Within r²SCAN, In substituting for Sn (site 1 of 3) in Sn3Si5 (space group R3m) (1 in 12) is found to have a density of states within about 0.4 eV of the Fermi level of 0.101 states/eV per atom. Within r²SCAN, Br substituting for S (4-fold site) in a sheet of CaBiS2F (25% Br) is found to have a lattice constant a of 3.885 Å, a height between the outermost atoms of 12.30 Å, a mean distance from the doped site to its 4 nearest neighbours of 3.362 Å and a change in area per atom of -2.489 %. Within HSE06, a neutral indium monovacancy (V$_\text{In}$) in Cu$_{2}$GaInO$_{4}$ (space group P$\bar{3}$m1, trigonal) (32 atoms per supercell) (remark: doubtful) is found to have a calculated widest gap near the Fermi level of 0.562 eV. As measured, GeSe (Pnma) has a smallest direct gap of 1.52 eV (nanostructure, 4 layers, diffuse reflectance). A sheet of alpha-GeSe (space group Pnma) (1 layer) was studied in PW91, where its calculated smallest direct gap equals 1.145 eV. Sn2NBr (space group Pmn21) was studied in PET-MAD-S 1.6+D3(BJ) (machine-learned potential), where its bulk modulus equals 28 GPa. Experiment gives ClCu (P63mc) a = 3.91, c = 6.42 Å (wurtzite, 298 K). Experiment gives ClCu (nantokite, F-43m) a density of 4.136 g/cm³ (synthetic). wurtzite ClCu (space group P6$_{3}$mc, hexagonal) was studied in PBE, where its lattice constant a equals 3.831 Å, its lattice constant c equals 6.339 Å, its density equals 4.081 g/cm³, its mean distance to the nearest neighbour equals 2.341 Å and its shortest distance between two atoms equals 2.341 Å. A (0 0 1) slab of pseudobrookite-type MgO$_{5}$Ti$_{2}$ (t$_{film}$ = 5.1 Å) was studied in PBE, where its electron affinity equals 3.26 eV. Within r²SCAN+D3(BJ), CLiNaO$_{3}$ (space group C2/m, monoclinic) is found to have a mean electron mass of 0.68 electron masses. TaNbC2 (space group C2/m) was studied in PET-OMAD-S (machine-learned potential), where its shear modulus (Hill average) equals 145.3 GPa, its Young's modulus (Hill average) equals 373.9 GPa and its Poisson's ratio (Hill average) equals 0.286. A sheet of 2H-Te$_{2}$W (layer count 2) was studied in LDA, where its hole mass (harmonic mean over directions) equals 0.425 m_e. Within LDA, a sheet of Mo$_{2}$S$_{6}$W (space group Cm, monoclinic) (1L) is found to have an ionization potential of 6.14 eV. The (11-20) surface of Ge3Si (space group P3m1) (11.9 Å film, hydrogen-capped) was studied in PBE, where its calculated band gap equals 0.92 eV. Within PBE, a (1 1 1) slab of L12 Pd$_{3}$Sn (space group Pm$\bar{3}$m, cubic) (t$_{film}$ = 11.5 Å) is found to have a work function of 4.72 eV. The (100) surface of Ti6CN5 (space group C2/m) (13.6 Å film) was studied in PBE, where its work function equals 3.02 eV. Within PBE, BiPd (space group P6$_{3}$/mmc, hexagonal) is found to have a density of states within about 0.4 eV of the Fermi level of 0.505 states/eV per atom. HfZrS2Te2 (space group Pm) was studied in optB88-vdW, where its energy of formation equals -1.37 eV per atom.